crystal, space group, system, theory, remark, result, observed
Hf₂SnPb₃O₉, P4/mmm, under 1.5 GPa, DFT-HSE06, -, "calculated direct gap Eg,dir 3.629 eV", -
CrSnS2, R-3m, spins up-up-down, WC, -, calculated E_gap 0.00 eV, -
Mn₂MgSSe₂, Imm2, with the lattice vectors of MgZn₂SSe₂, DFT-PBEsol, -, bulk modulus B0 63 GPa, -
C24H18N6, P-1, -, r2SCAN+D3(BJ), doubtful: two programs disagree under rVV10, lattice parameter a 6.767 Å, "a = 6.899, b = 8.655, c = 9.67 Å (single crystal, 298 K, single-crystal X-ray diffraction, on the paper's own axes)"
Au₃AgNb₆, Amm2, -, r2SCAN-L, -, DOS near EF (about ±0.2 eV) 0.710 states/eV per atom, -
IrTi₂Si₂, P4/mbm, -, optB88-vdW, -, DOS near EF (about ±0.2 eV) 0.546 states/eV per atom, -
NbSr₄Sb₃O₁₄, Cm, "under biaxial strain of +2% in the (001) plane, other dimensions fixed", SevenNet-l3i5 (machine-learned potential), -, strain energy 9.951 meV per atom; direction-averaged in-plane stress σip (positive for tension) 5.209 GPa, -
Sc₆Mg₂N, Fm3̄m, -, rMS-RPBEl, -, cell volume per atom 21.8 Å³/atom, -
InAlCl6, C2, +0.5% uniaxial strain along [100], rev-vdW-DF2, -, cell volume per atom 24.4 Å³/atom, -
Sc5In4Ge, P4/mmm, +1.5% biaxial strain in the (110) plane, DFT-r2SCAN, -, lattice parameter a 3.213 Å; c-axis lattice parameter 21.34 Å; mass density 5.706 g/cm^3; mean NN distance 3.061 Å; shortest bond length from Ge to its first coordination sphere 2.889 Å; longest Ge–X distance (X = first-shell neighbor) 3.213 Å, -
NiMnBa₂As₂N, P1, ferromagnetic alignment, optB86b-vdW, -, net magnetization 0.22 μB per atom, -
HfMo2S8, P-3m1, -, DFT-PBEsol, -, calculated E_gap 0.63 eV, -